Computed values

| formula | symmetry | case | experimental value | theory | remark | highest-frequency Γ mode without LO–TO splitting [cm-1] |
|---|---|---|---|---|---|---|
| CoRb3H6 | #225 | - | - | N12 | without LO-TO splitting | 1770 |
| 36H-SiC | - | (0001) in-plane biaxial strain of -0.5% | unstrained SiC (3-layer polytype, F-43m): highest zone-centre phonon 795 cm⁻¹ (Raman) | DFT (PBEsol) | without LO-TO splitting | 954 |
| CdPb2Te3 | #139 | - | - | SevenNet-0 (machine-learned potential) | without LO-TO splitting | 127 |
| Y3PSb2 | #164 | - | - | HSE06 hybrid DFT | without LO-TO splitting | 263 |
| Co7W | #225 | - | - | DFT (PBEsol) | without LO-TO splitting | 290 |
| CuY4O7 | #12 | - | - | MACE-MPA-0 (machine-learned potential) | without LO-TO splitting | 545 |
| MoP | #194 | (0001) in-plane biaxial strain of +1% | unstrained MoP (P-6m2): highest zone-centre phonon 409 cm⁻¹ (single crystal, Raman at room temperature) | DFT (PBEsol) | without LO-TO splitting | 458 |
| InGeTe2 | #123 | - | - | SevenNet-0 (machine-learned potential) | without LO-TO splitting | 95 |
| B2 AlNi | - | - | - | EAM (force field) | without LO-TO splitting | 274 |
| Cu9InSn2 | P4/mmm | - | - | PET-OMat-S (machine-learned potential) | without LO-TO splitting | 194 |
| AuLa2LiO2Te2 | #115 | - | - | MACE-MPA-0+D3(BJ) (machine-learned potential) | without LO-TO splitting | 425 |
| Ti3Ca4O10 | #139 | - | - | MACE-MPA-0 (machine-learned potential) | without LO-TO splitting | 786 |